When Ti3NiS6 (R-3) (-3% uniaxial strain along [1-100]) is calculated with PET-OMAD-S (machine-learned potential), the V/N is 15.8 Å³/atom. Measurements on unstrained Ti3NiS6 (R-3) find a volume of 16.95 Å³/atom (diffraction).
When TiBa3O5 (P-43m) is calculated with DFT-LDA, the hole effective mass mh* harmonically averaged over directions is 1.032 m₀.
We ran B3LYP on brookite TiO2 (Pbca) and found that its calculated electronic band gap is 4.13 eV. Experimentally, it has a band gap of 3.2 eV (brookite, approximate).
We ran r²SCAN+D3(BJ) on SnI3Br (Pmn21) and found that its calculated electronic band gap is 2.23 eV.
When ordered Ru3Al2Si0.5Ge0.5 (C2/m) (+0.5% [100] uniaxial strain) is calculated with DFT (PBEsol), the R at 589 nm is 32.27 %, the refractive index at 589 nm is 2.776, the extinction coefficient κ (λ = 589 nm) is 1.462, the refractive index at 193 nm is 2.839 and the extinction coefficient κ (λ = 193 nm) is 1.575.
When Gd2C (R-3m) (-3% [0001] uniaxial strain) is calculated with r2SCAN meta-GGA, the V/N is 23.1 Å³/atom.
When Ti2N2S (Cmc21) (+1% uniaxial strain along [001]) is calculated with HISS, the calculated minimum direct band gap is 2.584 eV.
When C14H16Cu2N8S4 (P-1) (0.5 GPa) is calculated with rVV10, the V/N is 10.6 Å³/atom. Experimentally, C14H16Cu2N8S4 (P-1) at ambient pressure has a volume of 11.05 Å³/atom (100 K, diffraction).